formula & space group & system & method & remark & result & experiment \\
\hline
CPbSiSn & Cm & - & DFT (PBE) & - & formation energy per atom 0.6 eV atom⁻¹ & - \\
(100)-oriented As4Ga2In3Sb surface & Imm2 & 6.4 Å slab & MACE-MPA-0 (machine-learned potential) & - & surface energy per unit area 0.5 J m⁻² & - \\
Ga2InSb3 & P3m1 & neutral point defect V_Ga (site 2 of 2), 24-atom supercell, referenced to the pure elements & PBE+D3 & doubtful & formation energy E_f 2.1 eV & - \\
BaZrP2O8 & P-3m1 & Ge substituting for P, 1 in 6 & DFT (PBE) & - & M_tot per cell 0.994 μ_B; maximum local spin moment 0.494 μ_B & - \\
(11-20)-oriented AlAsInP surface & P3m1 & 8.2 Å slab & DFT-LDA & doubtful: it includes the strain energy of another functional's geometry & surface energy per unit area 0.7 J m⁻² & - \\
ordered Ga1.5Al0.5O3 & Cm & neutral point defect V_O (site 1 of 6), supercell size: 30 atoms & DFT (PBE) & - & computed widest gap in the density of states around E_F 2.726 eV; computed electronic gap between occupied and empty levels 2.726 eV & Ga1.5Al0.5O3 (alloy, monoclinic beta, C2/m): band gap 5.15 eV (film, XPS energy loss onset) \\
BaMg14Ga & Amm2 & Li substituting for Mg (site 1 of 7), 1 in 28 & DFT (PBEsol) & - & N(E) within ~0.4 eV of E_F 0.443 states/eV per atom & - \\
GeLi4OS3 & Cmc21 & - & DFT (PBE) & - & static relative permittivity 11 & - \\
InP & - & film, in (110) orientation,, ~8 Å thick & PW91 & - & computed direct gap E_g,dir 1.192 eV & - \\
Fe3CoPdNi & Amm2 & - & DFT (r2SCAN) & - & N(E) within ~0.4 eV of E_F 0.738 states/eV per atom; spin polarisation in the vicinity of the Fermi level -66.14 %; maximum local spin moment 3.058 μ_B & - \\
Pb2SnI6 & P-3m1 & - & PBE+D3(BJ) & - & a-axis lattice constant 4.528 angstrom; unit-cell edge length c 20.93 angstrom & - \\
ordered PbS0.5Se0.5 & R-3m & - & PET-OMat-S (machine-learned potential) & - & formation energy per atom -0.6 eV atom⁻¹ & - \\